Calculated properties

| Crystal | Space group | System | Theory | Remark | low-frequency dielectric constant | measured |
|---|---|---|---|---|---|---|
| MgZnSe2 | R-3m | - | DFT (PBEsol) | doubtful | 35 | - |
| AgCd2GaSe2S2 | Fmm2, orthorhombic | - | DFT (PBEsol) | doubtful | 11 | - |
| Ca2LaTaO6 | R-3, rhombohedral | - | DFT (PBEsol) | - | 29 | Ca2LaTaO6 (P21/c): static permittivity = 23 (ceramic, at microwave frequency) |
| Al2S2Te | I4_1md, tetragonal | - | DFT (r2SCAN) | - | 7 | - |
| In4Al3P7 | R3m, rhombohedral | - | DFT (PBEsol) | doubtful | 12 | - |
| CsAcTeSe | R3m, rhombohedral | +1% [11-20] uniaxial strain | DFT (PBEsol) | - | 12 | - |
| GaAlB3N5 | R3m, rhombohedral | - | DFT (r2SCAN) | - | 10 | - |
| fergusonite LaNbO4 | C2/c | -1.6% uniaxial strain along [001] | DFT (r2SCAN) | - | 24 | unstrained LaNbO4 (C2/c): static permittivity = 19.3 (powder, microwave dielectric measurement) |
| Sr2ScNbO6 | C2/m | +3.6% shear strain between [001] and [010] | DFT (PBEsol) | - | 43 | - |
| ZnAl2Se4 | P-42m, tetragonal | +0.75% [110] uniaxial strain | DFT (r2SCAN) | - | 9 | - |
| ZrGeO4 | I41/a | +3% biaxial strain in the (001) plane | DFT (PBEsol) | - | 20 | - |
| KTlI2 | R3m, rhombohedral | +1.5% [11-20] uniaxial strain | DFT (r2SCAN) | - | 9 | - |
| Sr2AlAsO6 | Fm-3m, cubic | -1% [111] uniaxial strain | DFT (PBEsol) | - | 17 | - |
| Ga2Al2TeSe5 | P1, triclinic | - | DFT (PBEsol) | - | 11 | - |
| Cs2AlH5 | P4/mmm, tetragonal | - | DFT (PBEsol) | - | 9 | - |
| Cu2AlGaSTe3 | P1, triclinic | - | DFT (r2SCAN) | doubtful | 11 | - |